r2SCAN run on Zr3GeO8 in I-42m finished: V/N = 11.0 Å^3/atom [expt.: volume = 10.91 Å³/atom (diffraction)]
EAM (force field) run on Fe4PdCo2 in I4mm, +0.8% biaxial strain in the (110) plane finished: V/N = 12.0 Å^3/atom